Computed values

KH2N (P42/ncm) by MACE-MPA-0+D3(BJ) (machine-learned potential) → atomic volume 12.9 A^3/atom [observed: KH2N (P21/m): volume = 13.86 Å³/atom (diffraction)]
monoclinic CSiO<sub>4</sub> (P2<sub>1</sub>, No. 4) by PBEsol → formation energy from the elements -1.86 eV per atom
rhombohedral Sb<sub>2</sub>SeTe<sub>2</sub> (R3m, No. 160) by r²SCAN+D3(BJ) → calculated VBM–CBM gap 0.23 eV [observed: Sb2SeTe2 (alloy, R-3m): band gap = 0.42 eV (98 K, FTIR)]
KScHf2O6 (I-42m) by PBE → calculated direct band gap 3.245 eV
cubic Fe<sub>2</sub>MnSi (Fm-3m, No. 225), -2% uniaxial strain along [111] by PBEsol → cell parameter a 5.500 Å, mass density 7.776 g cm⁻³, mean distance to the closest neighbouring atom 2.340 Å, smallest first-neighbour distance of silicon 2.336 Å, first-shell Si bond distance (max.) 2.397 Å, average strain perpendicular to the loading direction 0.442 % [observed: unstrained Fe2MnSi (Fm-3m): a = 5.67 Å (polycrystal, 295 K, X-ray diffraction)]
orthorhombic Ti<sub>9</sub>ZrGe<sub>6</sub> (Amm2, No. 38), +1.6% biaxial strain in the (010) plane by vdW-DF-cx → density of states within about 0.4 eV of the Fermi energy 0.757 states/eV per atom
Ni2PtRuSi4 (No. 6) by PBEsol → atomic volume 13.0 A^3/atom
cubic Tl<sub>6</sub>NI<sub>3</sub> (Fm-3m, No. 225) by PBEsol → atomic volume 39.2 A^3/atom
orthorhombic InAu (Cmmm, No. 65) by PBE → mass density 11.94 g cm⁻³, mean distance to the closest neighbouring atom 2.868 Å, cell parameter a 4.730 Å, cell length b 5.651 Å, length of lattice vector c 3.245 Å, minimum pair distance r<sub>min</sub> around Au sites 2.868 Å
monoclinic Ti<sub>2</sub>Sc<sub>2</sub>O<sub>7</sub> (C2/m, No. 12) by GLLB-SC (remark: doubtful) → m<sub>e</sub>* 4.76 m_e
ZrTiTe4, sheet, +2.4% biaxial strain in its plane by PET-OMat-S (machine-learned potential) → strain energy 7.850 meV atom⁻¹, average in-plane stress (tensile positive) 1.166 N/m
rhombohedral NbBiLi<sub>2</sub>O<sub>6</sub> (R3, No. 146) by HSE06 → calculated direct band gap 2.906 eV